Computed values

Task: estimate the r2SCAN+U result for Y7GeVW7O32 in P1.
Answer: volume 12.3 Å³/atom

Task: estimate the r²SCAN result for a Ca<sub>7</sub>Ta<sub>16</sub>TeO<sub>48</sub>(20-1) slab in Cm (remark: perhaps lowered by a distortion).
Answer: surface energy 1.12 J/m2

Task: estimate the r2SCAN+rVV10 result for KNaIr4Zn2Si4 in Pmma.
Answer: density 8.22 g/cm³, energy above competing phases 84 meV/atom, cohesive energy 5.04 eV/atom and states at Fermi level 0.30 per eV per atom

Task: estimate the optB86b-vdW result for Ga3SbO6F2 in Cmmm.
Answer: volume 10.8 Å³/atom

Q: What does r²SCAN give for KCdP in P6<sub>3</sub>/mmc?
A: The bulk modulus is 33 GPa.

Task: estimate the the study of a defect (r2SCAN, against HSE06's band edges) result for H in an interstitial position in GaAs (gallium arsenide).
Answer: defect's formation energy in mid-gap, under the growth that favours it 2.16 eV

Task: estimate the r²SCAN result for LaLuSiO<sub>5</sub> in P2<sub>1</sub>/c.
Answer: bulk modulus 107 GPa

Q: What does r2SCAN+U+V (U and V by linear response) give for SrPd<sub>7</sub>ClF<sub>15</sub> in R3 (element: Pd)?
A: The largest moment of an atom by r2SCAN+U+V is 1.50 μB.

Q: What does the study of doping limits (r2SCAN, against HSE06's band edges) give for Rb<sub>2</sub>KInSb<sub>2</sub> in Ibam?
A: The n-type doping limit below the conduction-band bottom is -0.23 eV.

Q: What does LDA against the same mixture relaxed again give for LuScO<sub>2</sub> in R-3m (compare: mixture)?
A: The energy in LDA above the mixture of its competing phases is 54 meV per atom.

Task: estimate the r²SCAN result for Rb<sub>4</sub>Co<sub>2</sub>W<sub>2</sub>N<sub>7</sub> in P-1.
Answer: shear modulus 16 GPa and Young's modulus 42 GPa

Measurements on GeS (Pnma) find a cohesive energy of 3.71 eV per atom (heats of formation). Measurements on GeS (amorphous) find a density of 3.31 g/cm³ (freshly precipitated powder).
Q: What does r2SCAN+rVV10 give for GeS (germanium monosulfide) in I4<sub>1</sub>/acd?
A: The density is 3.21 g/cm³, the energy above competing phases is 72 meV/atom and the cohesive energy is 3.80 eV/atom.

Q: What does r²SCAN give for CsGd<sub>2</sub>Ru<sub>8</sub>Si<sub>4</sub>As<sub>4</sub> in P4/mmm (remark: the magnetic order is undecided)?
A: The largest atomic moment is 7.06 μB, the magnetisation is 0.00 T, the size of the spin polarisation at Fermi level is 0.00 % and the lead of parallel spins over the best other order is -2 meV per magnetic atom.

Q: What does r²SCAN give for the (100) surface of TlHfO(AsO<sub>4</sub>) in Pna2<sub>1</sub>?
A: The surface energy is 0.95 J/m2.

Task: estimate the r2SCAN+U result for Cs3VMo2(SO4)6 in P-3.
Answer: shear modulus 20 GPa and Young's modulus 48 GPa

Task: estimate the r²SCAN result for an YGa<sub>8</sub>Al<sub>7</sub>As<sub>16</sub>(101) slab in I-42m.
Answer: surface energy 0.74 J/m2

Q: What does r²SCAN give for RhSiSe in P2<sub>1</sub>/c?
A: The calculated least direct gap is 0.84 eV.

Q: What does r²SCAN give for KHf<sub>3</sub>TaC<sub>3</sub>S<sub>2</sub> in R3m?
A: The volume is 15.3 Å³/atom.

Task: estimate the r²SCAN result for the (110) surface of In<sub>8</sub>Ge<sub>7</sub>O<sub>24</sub>(CO<sub>4</sub>) in Cm.
Answer: surface energy 1.09 J/m2

Q: What does an estimate of Ce³⁺'s light (r2SCAN+U ΔSCF and a learned potential's force constants, scaled to measurement) give for CaHf(CN<sub>2</sub>)<sub>3</sub> in R3c?
A: The estimated energy of Ce³⁺'s 5d-4f emission is 2.92 eV.

In the lab, MgGeO3 (C2/c) shows a volume of 10.88 Å³/atom (293 K, diffraction).
Q: What does r²SCAN give for clinopyroxene magnesium metagermanate?
A: The volume is 10.9 Å³/atom.

Task: estimate the HSE06 result for CsSbSe<sub>2</sub> in P2<sub>1</sub>/c.
Answer: calculated band gap 2.31 eV

Q: What does r²SCAN give for Cr<sub>8</sub>Se<sub>13</sub> in P3?
A: The net magnetic moment is 0.49 μB/atom.

Q: What does r²SCAN give for LaMgNi<sub>4</sub> in F-43m?
A: The bulk modulus is 118 GPa.

Task: estimate the r2SCAN+D4 result for Ti3SeS in P4/nmm.
Answer: formation energy -1.18 eV/atom

Task: estimate the rev-vdW-DF2 result for Ga<sub>4</sub>O<sub>5</sub>F<sub>2</sub> in C2/m.
Answer: density 5.30 g/cm³ and energy above competing phases 40 meV/atom

Task: estimate the r²SCAN result for a MnAuHg(001) slab in Amm2.
Answer: surface energy 0.53 J/m2

Task: estimate the r2SCAN+rVV10 result for ThOs<sub>2</sub>P<sub>2</sub> in P3<sub>2</sub>21.
Answer: net magnetic moment 0.00 μB/atom

Task: estimate the r²SCAN result for a LaNi<sub>2</sub>As<sub>2</sub>(701) slab in Imm2 (ISPIN = 1).
Answer: surface energy 1.04 J/m2

Task: estimate the r2SCAN+rVV10 result for K<sub>8</sub>HC<sub>13</sub>O(OH)<sub>7</sub> in P-1.
Answer: bulk modulus 39 GPa

Q: What does derived from HSE06, and from the study of self-trapping (r2SCAN+rVV10, with the carrier's self-interaction removed), with any spin-orbit correction give for S<sub>4</sub>O<sub>11</sub> in P1?
A: The calculated band gap, with any spin-orbit shift, less the depth of the self-trapped hole's level is 1.58 eV.

Task: estimate the r2SCAN+rVV10 result for Rb4AsBr3 in P2_1.
Answer: formation energy -1.61 eV/atom